Q: What does PBE+D3 give for PtAs$_2$ (space group Pa$\bar{3}$)?
A: The K$_0$ is 151 GPa.
When it is measured, the bulk modulus is 220 GPa (high-pressure equation of state).

Task: estimate the r2SCAN+D4 result for rhombohedral Sb (space group R$\bar{3}$m).
Answer: K$_0$ 38 GPa
In the lab, it shows a bulk modulus of 42 GPa (trigonal).

Q: What does BLYP give for BeAlSiO4(OH) (space group P21/c)?
A: The K$_0$ is 140 GPa.
When it is measured, the bulk modulus is 159 GPa (euclase, single crystal, isothermal, pressure derivative assumed 4, static compression).

Task: estimate the BLYP result for inverse spinel Fe$_2$CoO$_4$ (space group Imma).
Answer: K$_0$ 166 GPa
Experimentally, Fe2CoO4 (alloy, Fd-3m) has a bulk modulus of 176.1 GPa (synchrotron X-ray diffraction in He or Ne).

Q: What does HSEsol give for ZrB$_{12}$ (space group Fm$\bar{3}$m)?
A: The K$_0$ is 250 GPa.
Measurements on ZrB12 (Fm-3m) find a bulk modulus of 234 GPa (from elastic constants measured at low temperature).

Q: What does r2SCAN0 give for hexagonal ReB$_2$?
A: The K$_0$ is 380 GPa.
Experiment gives it a bulk modulus of 360 GPa (hexagonal ReB2, synchrotron powder XRD in diamond anvil cell).

Task: estimate the RPBE, Reuss's bound, as under hydrostatic pressure result for diaspore (AlO$_2$H) (space group Pnma).
Answer: K$_0$ 120 GPa
When it is measured, the bulk modulus is 145.3 GPa (ultrasonics by Haussühl).

Task: estimate the HSE06+D3 result for chalcopyrite SnZnAs$_2$ (space group I$\bar{4}$2d).
Answer: K$_0$ 69 GPa

Task: estimate the r2SCAN+U, Reuss's bound, as under hydrostatic pressure result for layered LiCoO₂.
Answer: K$_0$ 158 GPa
When it is measured, the bulk modulus is 149 GPa (powder, high-pressure X-ray diffraction).

Task: estimate the r2SCAN+D4, Reuss's bound, as under hydrostatic pressure result for quartz-type GaAsO$_4$.
Answer: K$_0$ 38 GPa

Task: estimate the optB86b-vdW result for B2 AgMg (space group Pm$\bar{3}$m).
Answer: K$_0$ 70 GPa
Measurements on it find a bulk modulus of 64.8 GPa (beta', single crystal, 350 K, from single-crystal elastic constants).

Q: What does SCAN give for chalcopyrite GaAgS$_2$?
A: The K$_0$ is 70 GPa.
In the lab, it shows a bulk modulus of 66.8 GPa.

Task: estimate the vdW-DF-cx result for 211 MAX phase AlV$_2$C.
Answer: K$_0$ 181 GPa
As measured, it has a bulk modulus of 201 GPa (MAX phase).

Q: What does MS2, Reuss's bound, as under hydrostatic pressure give for KCN (space group Pmmn)?
A: The K$_0$ is 16 GPa.
As measured, KCN (NaCl type, Fm-3m) has a bulk modulus of 14.3 GPa.

Task: estimate the rVV10, under hydrostatic pressure result for α-Mn$_3$O$_4$.
Answer: K$_0$ 123 GPa
When it is measured, the bulk modulus is 132.6 GPa (synchrotron X-ray diffraction to 7.2 GPa).

Q: What does optB86b-vdW give for cubic ZnKF$_3$?
A: The K$_0$ is 78 GPa.
In experiments on it, the bulk modulus is 79.97 GPa (perovskite, 295 K, adiabatic, ultrasonic pulse).

Q: What does vdW-DF-cx give for scheelite GdLiF$_4$?
A: The K$_0$ is 78 GPa.
Experiment gives GdLiF4 (I41/a) a bulk modulus of 76 GPa (Birch-Murnaghan fit).

Task: estimate the DFT-r2SCAN result for beta-GaLiO$_2$.
Answer: K$_0$ 98 GPa

Task: estimate the r2SCAN+D3 result for rhombohedral V$_2$O$_3$.
Answer: K$_0$ 209 GPa
Experimentally, V2O3 (R-3c) has a bulk modulus of 173.5 GPa.

Task: estimate the PET-OMAD, Reuss's bound at 300 K, on a structure that the potential relaxed and DFT didn't result for Al$_2$ZnO$_4$ spinel (space group Fd$\bar{3}$m).
Answer: K$_0$ 190 GPa
When Al2ZnO4 (Fd-3m) is measured, the bulk modulus is 207 GPa (spinel, single crystal, 298 K, adiabatic, Brillouin scattering).

Task: estimate the rVV10 result for orthorhombic GdFeO₃.
Answer: K$_0$ 168 GPa
As measured, it has a bulk modulus of 182.9 GPa (orthorhombic perovskite, single crystal, high-pressure single-crystal X-ray diffraction).

Q: What does B3LYP give for NaCl-type CaSe?
A: The K$_0$ is 48 GPa.
Experimentally, it has a bulk modulus of 51 GPa.

Task: estimate the rVV10 result for L12 AlZr$_3$.
Answer: K$_0$ 101 GPa

Q: What does DFT (LDA) give for cubic CdTe?
A: The K$_0$ is 46 GPa.
Measurements on it find a bulk modulus of 42.4 GPa.